Simulation summary

non-SCC DFTB (tight binding) run on rutile-type SiO2, (1 1 0) facet, 14.7 Å thick layer finished: surface energy γ = 0.66 J/m^2; vs experimental value: SiO2 (phase not stated): mean surface energy = 0.3 J/m²
GGA-PBE run on wurtzite GaN [P63mc], (10-10) surface, 8.4 Å film finished: surface energy γ = 1.53 J/m^2
PET-MAD-S 1.6 (machine-learned potential) run on ordered Ge0.875Si0.125 [R3, rhombohedral], Si-site As, substitution level 1/4 finished: substitution energy = -0.16 eV
r2SCAN+rVV10 run on Sn2Ge2H, 2D sheet, outermost H replaced by Br finished: electron affinity (EA) = 5.74 eV
r2SCAN+rVV10 run on Pd2SiGe [Pmc21], Bi substituting for Ge, 25% Bi finished: DOS near E_F (about ±0.4 eV) = 0.304 states/eV per atom
MEAM (force field) run on AuCd-type PtMo, (0 0 1) facet, 4.9 Å thick layer finished: surface energy γ = 2.24 J/m^2
HSE03 run on ordered Ge1.5Si1.5N4 [P-6, hexagonal], neutral native Ge interstitial, 28 atoms per supercell finished: calculated largest energy gap near the Fermi level = 3.192 eV, calculated energy gap between occupied and unoccupied states = 0.764 eV
GGA-PBEsol run on hexagonal Y2O3 [P-3m1, trigonal], (0001) facet, 11.6 Å thick layer finished: electron affinity (EA) = 2.19 eV; vs experimental value: Y2O3 (Ia-3): electron affinity = 1.84 eV
r2SCAN+SOC run on La2B3C [Amm2, orthorhombic] (remark: doubtful: it includes the strain energy of another functional's geometry) finished: enthalpy of mixing ΔH_mix from the I4/mmm end members LaC2 and LaB2 = -38.07 meV/atom
GGA-PBEsol run on GaIn2P3 [P3m1, trigonal], In-site Cd (site 2 of 2), substitution level 1/8 finished: lattice parameter a = 4.033 angstrom, c lattice constant = 10.00 angstrom, ⟨d⟩ from the doped site to its 4 NNs = 2.511 angstrom, ΔV_atom/V_atom = -0.476 %
GFN1-xTB (tight binding) run on Si5C [Imm2, orthorhombic], C-site B, with 11.1% boron finished: DOS near E_F (about ±0.4 eV) = 0.102 states/eV per atom
rev-vdW-DF2 run on WTaC2 [Pmm2, orthorhombic], neutral Ta-site vacancy, 32-atom supercell, referenced to the pure elements (remark: doubtful: it includes the strain energy of another functional's geometry) finished: formation energy E_f = 5.35 eV
PET-OMat-S (machine-learned potential) run on betaII-VLi3O4 finished: volume per atom = 11.0 Å³ per atom; vs experimental value: volume = 10.65 Å³/atom (diffraction)
PBEsol+D3(BJ) run on In2SeS [P3m1], sheet, 4 layers (remark: doubtful) finished: VBM depth below vacuum = 5.90 eV
GGA-PBEsol run on Al2NP [P3m1, trigonal], Al-site Cd (4-fold site), -2% biaxial strain in the (0001) plane (indexed on the ordered cell), 1 in 18 finished: lattice parameter a = 3.390 angstrom, c lattice constant = 5.912 angstrom, average distance from the impurity site to its closest neighbour = 2.182 angstrom, ΔV_atom/V_atom = 1.590 %
revTPSS run on ferroelectric NbLiO3 [R3c, rhombohedral], (11-20) facet, 10.3 Å thick layer (remark: doubtful: it includes the strain energy of another functional's geometry) finished: surface energy γ = 1.01 J/m^2
RPBE run on 4H-Au [P63/mmc], (0001) surface, 7.2 Å film finished: DOS near E_F (about ±0.2 eV) = 0.315 states/eV per atom
GGA-PBEsol run on ZrTi2NbN4 [R3m], (11-20) surface, 6.1 Å film finished: work function Φ = 3.21 eV
DFT-LDA run on ordered Sn0.5Ge0.5O2 [Cmmm, orthorhombic], (1 0 0) facet, 6.5 Å thick layer finished: electron affinity (EA) = 7.70 eV
GGA-PBEsol run on Pb2SeTe [R-3m] finished: average electron effective mass = 0.12 mₑ
SevenNet-l3i5 (machine-learned potential) run on GeSi3O8 [C2/m], neutral Si vacancy (site 2 of 2), 36-atom cell, from the pure elements finished: formation energy E_f = 13.85 eV
MACE-MPA-0+D3(BJ) (machine-learned potential) run on Cd2Zn2TeSe3 [Fmm2] finished: G_Hill = 16.84 GPa, polycrystalline Young's modulus (Hill) = 45.53 GPa, max. Γ phonon freq. (computed cell) = 203.1 cm^-1, enthalpy of mixing ΔH_mix from the P-4m2 end members CdZnTe2 and CdZnSe2 = 12.02 meV/atom, Voigt-Reuss-Hill Poisson ratio ν_VRH = 0.352, polycrystalline longitudinal sound velocity = 3.655 km s⁻¹
SCAN run on AgAlTe2 [I-42d], (110) surface, 13.2 Å film finished: electron affinity (EA) = 3.90 eV
GGA-PBEsol run on W2Nb [P-3m1, trigonal] finished: lattice parameter a = 4.507 angstrom, c lattice constant = 2.756 angstrom, density ρ = 15.78 g/cm³, mean nearest-neighbour distance = 2.755 angstrom, minimum distance between any two atoms = 2.754 angstrom